Simulation summary

crystal; space group; system; functional; remark; volume per atom [A^3/atom]; experimental value
TaNb3O8; C2/m; at 10 GPa; MACE-MPA-0 (machine-learned potential); -; 11.7; -
rutile-type silicon(IV) oxide; -; under uniaxial strain of -3% in the [100] direction; DFT (PBEsol); -; 7.8; unstrained SiO2 (P42/mnm): volume = 7.75 Å³/atom (diffraction)
MoFeB2; Pmc21; -1% biaxial strain in the (100) plane; DFT (PBEsol); -; 9.0; -
C14 Mn2Zr; -; -; RPBE; doubtful; 14.8; -
TiZrGe2Si2; F222; -; PET-OMat-S (machine-learned potential); -; 16.4; -
SnInAu; Amm2; under uniaxial strain of -1% in the [001] direction; r2SCAN meta-GGA; -; 24.4; -
GaInPAs; Cm; -; DFT (PBE); -; 25.4; -
HfO2; P42/nmc; +1% uniaxial strain along [001]; DFT (PBEsol); -; 11.0; unstrained HfO2 (P21/c): volume = 11.53 Å³/atom (diffraction)
SnSi7; Pm; -; AM05; -; 21.6; -
Zr4CP4; I4/mmm; -; PET-OMAD-S (machine-learned potential); -; 23.6; -
rock-salt VC; Fm-3m; -; DFT (PBE); -; 9.0; volume = 9.14 Å³/atom (diffraction)
ZrGeTe; P4/nmm; under uniaxial strain of +2.4% in the [001] direction; r2SCAN+rVV10; -; 21.8; unstrained ZrGeTe (P4/nmm): volume = 21.42 Å³/atom (diffraction)
Ge5Si7; P3m1; under uniaxial strain of -1% in the [1-100] direction; Tersoff (force field); -; 20.9; -
NbSiC2; P63mc; -; SevenNet-0 (machine-learned potential); -; 12.3; -
Ta2TiSi6; C222; under uniaxial strain of -3% in the [010] direction; DFT (PBE); -; 14.2; -
Co2PdFe; P4/mmm; -; EAM (force field); -; 12.4; -
α-molybdic oxide; -; -; rev-vdW-DF2; -; 12.8; volume = 12.68 Å³/atom (293 K, diffraction)
MoW2Si6; C222; under biaxial strain of +3% in the (001) plane; CHGNet 0.3.0 (machine-learned potential); -; 14.0; -
In4NPAs2; P-42m; -; GFN1-xTB (tight binding); -; 24.4; -
titanium; P6/mmm; -; MEAM (force field); -; 17.7; Ti (P63/mmc): volume = 17.64 Å³/atom (diffraction)
B2 PdMn; Pm-3m; under uniaxial strain of -1% in the [001] direction; PET-OMat-S (machine-learned potential); -; 15.2; unstrained PdMn (Pm-3m): volume = 15.63 Å³/atom (diffraction)
zirconium monosilicide; Cmcm; -; DFT-LDA; -; 19.7; volume = 17.49 Å³/atom (diffraction)
ZnCdSSe; P3m1; under uniaxial strain of -2.4% in the [0001] direction; DFT (PBEsol); -; 23.3; -
Sb6TeSe5; P3m1; -; PBE+D3(BJ); -; 27.5; -
manganese monosulfide; I-4m2; under biaxial strain of -1.5% in the (001) plane; PET-OMat-S (machine-learned potential); -; 22.4; unstrained MnS (F-43m): volume = 21.95 Å³/atom (diffraction)
magnesium titanium trioxide; P4mm; -; DFT (PBEsol); -; 12.2; MgTiO3 (R-3): volume = 10.26 Å³/atom (diffraction)
Hg2STe; P63mc; -; DFT (PBEsol); -; 30.0; -
scheelite-type zirconium orthogermanate; -; -; DFT (PBEsol); -; 10.4; volume = 10.41 Å³/atom (diffraction)
trimagnesium diphosphide; P-3m1; -; r2SCAN+D3(BJ); -; 18.9; Mg3P2 (Pn-3m): volume = 20.75 Å³/atom (diffraction)
In3Cu; P63/mmc; -; DFT (PBE); -; 24.1; -
AgAuPd2; C2/m; -; DFT (PBE); -; 16.5; -
Ni3Ag3Sn2; Amm2; -3% biaxial strain in the (001) plane; PET-OMat-S (machine-learned potential); -; 16.0; -